BaHgPbSe3 in P-6, No. 174 by PET-OMat-S (machine-learned potential) -> V/N 42 Å³ per atom
BaGaGeH in P3m1 by PET-OMat-S (machine-learned potential) -> V/N 22 Å³ per atom
Pb3SeTe2 in C2/m, No. 12 by r²SCAN -> V/N 33 Å³ per atom
Ag3Pd3AuSb in Pmmm, No. 47 by PET-OMAD-S (machine-learned potential) -> V/N 16 Å³ per atom
Sn2GeSi in R3m, No. 160 by PET-OMAD-S (machine-learned potential) -> V/N 28 Å³ per atom
Ag5FCl4 in I4/mmm, No. 139 by GFN1-xTB (tight binding) -> V/N 22 Å³ per atom
Ga3AlAs4 in Cm by LDA -> V/N 22 Å³ per atom
LaNbO4 in P-4m2, No. 115 by LAK -> V/N 13 Å³ per atom; vs experimental value: LaNbO4 (C2/c): volume 13.95 Å³/atom (diffraction)
Hf5Zr2N7 in C2/m, at 6 GPa by GGA-PBE -> V/N 12 Å³ per atom
Cu4AlGa3O8 in P-3m1, No. 164, biaxially strained by -1.2% in the (0001) plane by PET-OMAD-S (machine-learned potential) -> V/N 10 Å³ per atom
Mg2GeSiO6 in R3, No. 146 by GGA-PBEsol -> V/N 9 Å³ per atom
WRuIr2O8 in Cmmm by MACE-MPA-0 (machine-learned potential) -> V/N 11 Å³ per atom
Zn2SeTe in R3m by LDA -> V/N 25 Å³ per atom
Hf3ZrC2N2 in Pm, +1% uniaxial strain along [001] by GGA-PBEsol -> V/N 12 Å³ per atom
PdSe in P63mc, No. 186 by GGA-PBE -> V/N 23 Å³ per atom; vs experimental value: PdSe (P42/mbc): volume 19.50 Å³/atom (153 K, diffraction)
Hg2STe in P3m1, No. 156 by PET-OMat-S (machine-learned potential) -> V/N 32 Å³ per atom
LaZn2Pt3 in Cmmm, No. 65, uniaxial strain ε = +0.8% along [010] by GGA-PBEsol -> V/N 18 Å³ per atom
BiInTa2Se8 in P2, at 1 GPa by MACE-MPA-0+D3(BJ) (machine-learned potential) -> V/N 24 Å³ per atom
SnGe2Si2 in R3m, No. 160, 4 GPa by r²SCAN -> V/N 23 Å³ per atom
Li2SbAsO6 in R-3, No. 148, R-3 site ordering, fraction of unlike pairs = 100% by SevenNet-l3i5 (machine-learned potential) -> V/N 11 Å³ per atom
TaNbO5 in Pm, No. 6, uniaxial strain ε = -3% along [001] by GGA-PBE -> V/N 14 Å³ per atom
CsNi2F6 in Fd-3m, No. 227 by PBE+U -> V/N 15 Å³ per atom
WMoO6 in P4mm, -1.2% biaxial strain in the (001) plane by GGA-PBE -> V/N 14 Å³ per atom
NdOI in P4/nmm, at 8 GPa by MACE-MPA-0+D3(BJ) (machine-learned potential) -> V/N 21 Å³ per atom
Ba2NBr in R-3m, No. 166 by CHGNet 0.3.0 (machine-learned potential) -> V/N 30 Å³ per atom
SnCdTe2 in R-3m, No. 166 by GGA-PBEsol -> V/N 29 Å³ per atom
Sc2BC2 in I4/mmm by GGA-PBE -> V/N 12 Å³ per atom
CsCl-type RbBr, uniaxial strain ε = +2.25% along [110] by SevenNet-l3i5+D3(BJ) (machine-learned potential) -> V/N 35 Å³ per atom; vs experimental value: unstrained RbBr (Fm-3m): volume 40.65 Å³/atom (diffraction)
L12 Pt3Ag, biaxially strained by +1% in the (110) plane by EAM (force field) -> V/N 15 Å³ per atom; vs experimental value: unstrained Pt3Ag (Pm-3m): volume 14.83 Å³/atom (diffraction)
BeSnSi2P4 in I-4, No. 82, 4 GPa by PET-MAD-S 1.6 (machine-learned potential) -> V/N 19 Å³ per atom
Cs2MnF6 in Fm-3m, No. 225 by PET-OMat-S (machine-learned potential) -> V/N 21 Å³ per atom
WVO4 in Cmmm, No. 65, uniaxial strain ε = -2.4% along [100] by MACE-MPA-0 (machine-learned potential) (remark: doubtful: it relaxed to a cell whose proportions differ from the given one's by over 8%) -> V/N 11 Å³ per atom